DFT results

When Cu3Rh4Ge2 (space group P-3m1, no. 164) is calculated with r2SCAN, the calculated density is 10.59 g/cm³, the mean nearest-neighbour distance is 2.493 Å, the lattice parameter along the a axis is 4.137 Å, the lattice constant c is 7.908 Å and the Rh-site bond length averaged over the 14 nearest neighbours is 2.738 Å.

When beta-silver aluminate is calculated with r2SCAN, the mean atomic volume is 13 Å³/atom. In the lab, AgAlO2 (Pna21) shows a volume of 12.73 Å³/atom (diffraction).

We ran EAM (force field) on Nb (niobium) (space group Fddd, no. 70) (under biaxial strain of -0.75% in the (010) plane) and found that its elastic strain energy is 1.204 meV per atom and its direction-averaged in-plane stress σip (positive for tension) is -1.432 GPa.

We ran r2SCAN on Y4PNS2 (space group P2/m) and found that its computed energy band gap is 0.0 eV.

We ran PBEsol on Na2ZnGeSeS3 (space group Cm, no. 8) and found that its lowest q = 0 optical phonon frequency ν_opt (minus sign if imaginary) is 71.98 cm-1.

We ran HSE06+D3(BJ) on SO3 (space group P21/c) and found that its computed energy band gap is 7.8 eV.

When V5Ru (space group Cmmm) is calculated with vdW-DF2, the DOS within ~0.2 eV of EF is 0.988 states/eV per atom.

When Sn3SeTe2 (space group C2/m, no. 12) is calculated with r2SCAN, the lattice parameter along the a axis is 7.667 Å, the cell parameter along the b axis is 13.24 Å, the lattice constant c is 4.418 Å, the calculated density is 6.254 g/cm³, the mean nearest-neighbour distance is 3.081 Å and the average distance from Te to its 6 nearest neighbors is 3.161 Å.

When Hg6SSe2Te3 (space group Pm, no. 6) is calculated with r2SCAN (remark: without LO-TO splitting), the top zone-centre optical mode is 230 cm-1.

We ran GW (G₀W₀@r2SCAN) on Cs5AgCl4 (space group I4/mmm, no. 139) and found that its computed energy band gap is 3.5 eV.

When Rb2CdF4 (space group I4/mmm, no. 139) is calculated with PBEsol, the mean atomic volume is 19 Å³/atom.

We ran PET-OMAD-S (machine-learned potential) on NiAs-type SnCu (sheared by +1.5% between the [0001] and [11-20] axes) (remark: without LO-TO splitting) and found that its top zone-centre optical mode is 232 cm-1.

When SnPtS2Se2 (space group P-3m1, no. 164) (under biaxial strain of -1% in the (0001) plane) is calculated with r2SCAN+D3(BJ), the strain perpendicular to the (0001) plane is 1.387 %.

When AgPN2 (space group I-42d, no. 122) (at p = 16 GPa) is calculated with MS0, the mean atomic volume is 10 Å³/atom.

When ZrAg2 (space group I4/mmm, no. 139) (in the YAg2 lattice) is calculated with PET-OMAD-S (machine-learned potential) (remark: without LO-TO splitting), the top zone-centre optical mode is 158 cm-1.

We ran PBEsol on Rb2CaCd2Te4 (space group C2/m) (on the lattice of Cs2CaCd2Te4) and found that its lowest q = 0 optical phonon frequency ν_opt (minus sign if imaginary) is 37.14 cm-1, its one-third of the trace of the high-frequency dielectric tensor is 6.030 and its polarization-averaged long-wavelength refractive index is 2.455.

When Pb3S2Se (space group C2/c, no. 15) is calculated with PET-OMat-S (machine-learned potential), the modulus of rigidity (Hill average) is 24.74 GPa, the modulus of elasticity (Hill average) is 63.56 GPa, the VRH Poisson's ratio is 0.285, the longitudinal wave velocity of the polycrystalline aggregate is 3.301 km s⁻¹, the isotropic aggregate VS is 1.811 km s⁻¹ and the θD from the mean sound velocity is 197.8 K.

When CaTi2Ir2 (space group I4/mmm, no. 139) (at p = 2.5 GPa) is calculated with rMS-RPBEl, the mean atomic volume is 19 Å³/atom.

We ran PBEsol on Y2Pt2Sn (space group Immm) and found that its lowest q = 0 optical phonon frequency ν_opt (minus sign if imaginary) is 67.93 cm-1, its electron-phonon coupling strength λ is 0.418 and its electron mean free path at room temperature is 5.138 nm.

We ran PBEsol on orthorhombic perovskite yttrium indium oxide (at p = 3 GPa) and found that its low-frequency dielectric constant is 41. As measured, YInO3 (P63cm) at ambient pressure has a static permittivity of 10 (295 K, impedance spectroscopy).

When Ni5AuSn6 (space group R-3, no. 148) is calculated with PBEsol, the mean atomic volume is 18 Å³/atom.

We ran PBEsol on Hf2Ta3WC6 (space group P-3m1) and found that its DOS within ~0.4 eV of EF is 0.303 states/eV per atom, its modulus of rigidity (Hill average) is 220.5 GPa, its modulus of elasticity (Hill average) is 537.4 GPa, its C11 is 591.9 GPa, its C12 is 160.7 GPa and its C13 is 199.2 GPa.

We ran HSEsol on Ag2In2SeTe3 (space group C2) and found that its θD from the mean sound velocity is 172.2 K.

We ran PET-OMat-S (machine-learned potential) on InGaAsP (space group P-4m2, no. 115) (-0.75% [001] uniaxial strain) and found that its lowest q = 0 optical phonon frequency ν_opt (minus sign if imaginary) is 51.34 cm-1.

We ran PET-MAD-S 1.6 (machine-learned potential) on C40 chromium disilicide (under biaxial strain of -2% in the (0001) plane) (remark: without LO-TO splitting) and found that its top zone-centre optical mode is 480 cm-1. In the lab, CrSi2 (P6222) shows a highest zone-centre phonon of 456 cm⁻¹ (the highest Raman-active mode, at 295 K, by Raman spectroscopy, on a single crystal).

When hexagonal close-packed zirconium (sheared by +3% between the [11-20] and [0001] axes) is calculated with rev-vdW-DF2, the DOS within ~0.2 eV of EF is 1.110 states/eV per atom, the average Fermi velocity is 2.934 10⁵ m/s, the elastic strain energy is 1.360 meV per atom and the shear stress τ is 0.644 GPa.

We ran r2SCAN+D3(BJ)-ATM on post-perovskite magnesium metagermanate (space group Cmcm, no. 63) (+2.25% [010] uniaxial strain) and found that its elastic strain energy is 4.742 meV per atom and its σ (uniaxial, tension positive) is 7.471 GPa.

When In2BiSb (space group P4mm, no. 99) is calculated with LDA, the mean atomic volume is 28 Å³/atom.

When LaPdMnGe2 (space group I-4m2, no. 119) (at p = 10 GPa) is calculated with HSE06, the net magnetic moment μ is 0.9 μ_B/atom.

We ran r2SCAN on Sr2Cr3As2O2 (space group I-4m2, no. 119) (under biaxial strain of -1% in the (001) plane) and found that its lattice parameter along the a axis is 4.011 Å, its lattice constant c is 18.83 Å, its calculated density is 5.625 g/cm³, its mean nearest-neighbour distance is 2.372 Å, its shortest O–X distance (X in the first shell) is 2.005 Å and its d_max from O to its first coordination shell is 2.005 Å.

We ran r2SCAN on SrThBr6 (space group R-3, no. 148) (under biaxial strain of -1% in the (0001) plane) and found that its low-frequency dielectric constant is 7.

When Mn3Pb (space group P63/mmc, no. 194) is calculated with vdW-DF2, the mean atomic volume is 17 Å³/atom.